First-principles data

Task: estimate the PBEsol result for Cd2HgZnSeTe3 in Pmm2.
Answer: volume 31.2 Å³/atom

Q: What does EAM (force field) give for PdCu4 in C2/m?
A: The volume is 12.5 Å³/atom.
When PdCu4 (P42/m) is measured, the volume is 12.44 Å³/atom (diffraction).

Task: estimate the HSE06 result for Li3CrO3H3 in R3.
Answer: volume 9.2 Å³/atom

Task: estimate the SevenNet-0 (machine-learned potential) result for Hf2Ni4ZnAl in P-3m1.
Answer: volume 14.4 Å³/atom

Task: estimate the r²SCAN result for Ag2AuIn in P4/mmm.
Answer: volume 18.4 Å³/atom

Q: What does TM give for TaPt3 in Pm-3m (biaxially strained by +2% in the (110) plane)?
A: The volume is 15.8 Å³/atom.
Experimentally, unstrained TaPt3 (Pmmn) has a volume of 15.39 Å³/atom (diffraction).

Q: What does MACE-MPA-0 (machine-learned potential) give for KNp2Te6 in Immm (biaxially strained by +1% in the (001) plane)?
A: The volume is 34.9 Å³/atom.

Task: estimate the HSE06+D3 result for NICl6 in P-421m.
Answer: volume 30.7 Å³/atom

Task: estimate the r²SCAN+rVV10+SOC result for lutetium oxybromide (LuOBr) in Pmmn.
Answer: volume 22.4 Å³/atom
Experimentally, LuOBr (P4/nmm) has a volume of 19.73 Å³/atom (293 K, diffraction).

Q: What does r²SCAN+rVV10 give for Sn2BiNbO6 in R3 (+4.5% uniaxial strain along [11-20])?
A: The volume is 17.6 Å³/atom.

Task: estimate the r²SCAN result for Zn2Si2As3Sb in C2.
Answer: volume 22.8 Å³/atom

Q: What does PBEsol give for Sc2Ni6B in Fm-3m (+0.8% uniaxial deformation along [110])?
A: The volume is 11.6 Å³/atom.

Q: What does vdW-DF-cx give for Ag3SF2 in Immm?
A: The volume is 15.8 Å³/atom.

Q: What does MS1 give for AsGaO2S in P4mm?
A: The volume is 14.4 Å³/atom.

Q: What does PBEsol+D3(BJ) give for RbMgBiCl6 in P312 (at 1.5 GPa) (remark: doubtful: it relaxed to a cell whose proportions differ from the given one's by over 8%)?
A: The volume is 27.7 Å³/atom.

Q: What does MACE-MPA-0 (machine-learned potential) give for ScS2 in C2/m?
A: The volume is 20.0 Å³/atom.

Q: What does r²SCAN give for La2Pd4Pt2Al in C2/m?
A: The volume is 19.0 Å³/atom.

Q: What does MACE-MPA-0 (machine-learned potential) give for La2BiAs in P4/mmm?
A: The volume is 33.4 Å³/atom.

Q: What does SCAN give for rock-salt gallium(II) telluride in Fm-3m?
A: The volume is 24.7 Å³/atom.
As measured, GaTe (C2/m) has a volume of 29.94 Å³/atom (diffraction).

Q: What does rVV10 give for 2H-VTe2 in P63/mmc?
A: The volume is 26.8 Å³/atom.
In experiments on VTe2 (C2/m), the volume is 24.47 Å³/atom (diffraction).

Task: estimate the PBEsol result for IrCuAl2 in Cmme.
Answer: volume 13.2 Å³/atom

Q: What does PET-OMat-S (machine-learned potential) give for copper germanium selenide (Cu2GeSe3) in Fdd2 (under 2 GPa pressure)?
A: The volume is 21.6 Å³/atom.
When Cu2GeSe3 (Cc) at ambient pressure is measured, the volume is 21.48 Å³/atom (293 K, diffraction).

Task: estimate the PET-MAD-S 1.6 (machine-learned potential) result for ScAuSn in Pnma.
Answer: volume 21.2 Å³/atom
In experiments on ScAuSn (F-43m), the volume is 22.04 Å³/atom (diffraction).

Task: estimate the PBEsol result for CrTi2Te4 in C2/m (ferromagnetic alignment).
Answer: volume 22.6 Å³/atom